Simulation summary

Task: estimate the MS-B86bl result for V4PdSi5 in P4/mmm (remark: doubtful: it includes the strain energy of another functional's geometry).
Answer: E_form -0.19 eV/atom

Q: What does HSE06 give for monoclinic Pb2CdS2Se in Cm, No. 8 (biaxially strained by +3% in the (001) plane)?
A: The computed min. direct gap is 1.604 eV.

Task: estimate the GW (G₀W₀@HSE06) result for ScTaO4 in P21/c.
Answer: computed min. direct gap 4.584 eV

Q: What does PBEsol give for hexagonal Ir-Pd compound IrPd in P-6m2, No. 187?
A: The elastic Debye temperature θD is 310.4 K.

Task: estimate the r2SCAN result for monoclinic hafnium titanium oxide (HfTiO4) in C2/m, No. 12.
Answer: computed min. direct gap 3.419 eV

Task: estimate the r2SCAN result for L12 HfPt3 in Pm-3m (-2.25% biaxial strain in the (001) plane).
Answer: volume per atom 15.7 Å3/atom
Experimentally, unstrained HfPt3 (P63/mmc) has a volume of 15.83 Å³/atom (diffraction).

Q: What does r2SCAN give for CaPbO2S in P4mm?
A: The E_form is -1.69 eV/atom.

Q: What does MACE-MPA-0 (machine-learned potential) give for Mg2La3ScZr2O2 in Fmmm?
A: The Voigt–Reuss–Hill shear modulus is 36.65 GPa, the Young's modulus (Voigt–Reuss–Hill average) is 94.63 GPa, the highest zone-center phonon frequency of the computed cell is 333.6 1/cm, the ν_VRH is 0.291, the polycrystalline P-wave velocity is 4.817 km/s and the speed of sound (shear waves, polycrystal) is 2.616 km/s.

Task: estimate the WC result for orthorhombic manganese boride (MnB4) in Pnnm, No. 58.
Answer: near-Fermi-level density of states (DOS, window half-width ≈ 0.2 eV) 0.173 states/eV per atom, spin polarization near EF -17.23 % and largest local spin magnetic moment μ_spin 0.556 μ_B

Q: What does PBEsol give for Cu2Te2S in C2/m (-3% biaxial strain in the (001) plane) (remark: without LO-TO splitting)?
A: The top zone-centre optical mode is 325 1/cm.

Task: estimate the PET-MAD-S 1.6+D3(BJ) (machine-learned potential) result for monoclinic ScBiSb2Se2Te4 in Pm, No. 6 (biaxially strained by +1.5% in the (010) plane).
Answer: wavenumber of the lowest-lying optical phonon at the Brillouin zone centre (negative if imaginary) 36.47 1/cm

Task: estimate the PBEsol result for Mg3Lu in Fm-3m.
Answer: E_form -0.02 eV/atom